Computed values

Compound, Symmetry, Case, lab value, Functional, Result
Mn4KNCl6, P-42_1m, -, -, r2SCAN+U, calculated lowest direct bandgap 3.22 eV
MgPbF6, R-3, -, -, HSE06 hybrid DFT, calculated energy band gap 5.4 eV
Fe2LuCP, Cmcm, -, -, r2SCAN meta-GGA, net magnetic moment μ 0.0 μ_B/atom
MgSi4B2, Cmcm, -, -, DFT (PBE), heat of formation 0.1 eV per atom
Li2SrAs2, P21/m, -, -, HSE06 hybrid DFT, calculated energy band gap 0.0 eV
Na2MnCl6, P21/c, -, -, a test of r2SCAN+U's magnetic order (no splitting calculated), average altermagnetic spin splitting (HSE06) 0.000 eV
CdCuPt2, P4/mmm, -, -, r2SCAN meta-GGA, calculated density 15.50 g/cm^3; energy above the lowest-energy combination of other phases 16 meV atom⁻¹; cohesive energy 4.36 eV per atom; DOS at the Fermi level 0.36 per eV per atom
AlGdB4, Cmmm, -, -, r2SCAN meta-GGA, bulk modulus B_0 179 GPa
KCuHfC3N6, P6_3, -, -, r2SCANh, net magnetic moment μ 0.0 μ_B/atom
orthorhombic ReCsO4, -, -, -, r2SCAN meta-GGA, volume 21 Å^3/atom
InPO4·H2O, P-1, -, -, DFT (PBE), heat of formation -1.7 eV per atom
GdPS, Pnma, -, -, r2SCAN meta-GGA, volume 20 Å^3/atom
BiRhSm, F-43m, -, -, DFT (PBE), calculated density 9.97 g/cm^3; energy above the lowest-energy combination of other phases 23 meV atom⁻¹; DOS at the Fermi level 1.26 per eV per atom
LuPS, Pnma, -, -, r2SCAN meta-GGA, bulk modulus B_0 99 GPa
ordered OsGe0.25Si0.75, R3, -, -, HSE06 hybrid DFT, calculated lowest direct bandgap 1.14 eV
NaPt2AlO6, Cmcm, -, -, r2SCAN+rVV10, bulk modulus B_0 72 GPa
WOsIr, Pnma, -, -, r2SCAN meta-GGA, volume 15 Å^3/atom
AlLuO3, Imma, NM calculation, -, r2SCAN meta-GGA, heat of formation -3.6 eV per atom
Ni3S2, P3221, -, "Ni3S2 (R32): formation enthalpy -216 kJ/mol, or -0.4477 eV/atom (298.15 K, high-temperature oxide-melt solution calorimetry)", r2SCAN meta-GGA, heat of formation -0.3 eV per atom
PbFCl-type LaOCl, -, -, -, DFT (PBE), calculated lowest direct bandgap 4.07 eV
NaVCl3, Pnma, -, -, r2SCAN+rVV10, heat of formation -1.9 eV per atom
Ga2HfTe4, P-3m1, -, -, HSE06 hybrid DFT, calculated energy band gap 0.5 eV
V4AlGeC2, P-6m2, -, -, r2SCAN meta-GGA, heat of formation -0.6 eV per atom
Eu2NBr2, P-3m1, -, -, DFT (PBE), volume 28 Å^3/atom